Computed values

| formula | symmetry | system | functional | emission energy E_em of Mn²⁺ [eV] |
|---|---|---|---|---|
| Ca2AlO3Br | P4/nmm | - | a hybrid's calculation of manganese's light (HSE06 ΔSCF on r²SCAN+U's structure, scaled to measurement) | 1.814 |
| Ca3GeSi2O9 | P-1 | - | a hybrid's calculation of manganese's light (HSE06 ΔSCF on r²SCAN+U's structure, scaled to measurement) | 1.98 |
| CaZn2F6 | Pbcn | ion: Mn2+, site: Ca | a hybrid's calculation of manganese's light (HSE06 ΔSCF on r²SCAN+U's structure, scaled to measurement) | 2.315 |